Simulation summary

Q: What does PBEsol give for NbGaF6 (R-3)?
A: The volume is 22.3 Å³ per atom.

Task: estimate the r²SCAN+D3(BJ) result for Rb2K2Sr3CaP4 (Fmm2).
Answer: volume 34.8 Å³ per atom

Task: estimate the N12-SX result for roquesite (copper indium disulfide) (biaxially strained by +2% in the (001) plane).
Answer: volume 21.6 Å³ per atom
As measured, unstrained CuInS2 (I-42d) has a volume of 21.04 Å³/atom (diffraction).

Task: estimate the PBEsol result for SiGeC2 (P-4m2).
Answer: volume 11.1 Å³ per atom

Task: estimate the r2SCAN result for HfTa2NbC4 (Pmm2).
Answer: volume 11.4 Å³ per atom

Q: What does HSE12s give for CSi2Ge2 (Cm)?
A: The volume is 16.6 Å³ per atom.

Q: What does GFN1-xTB (tight binding) give for In2Al3P5 (I-4m2) (under 1 GPa)?
A: The volume is 23.1 Å³ per atom.

Task: estimate the PET-MAD-S 1.6 (machine-learned potential) result for BaPb3Se4 (Cmmm).
Answer: volume 31.3 Å³ per atom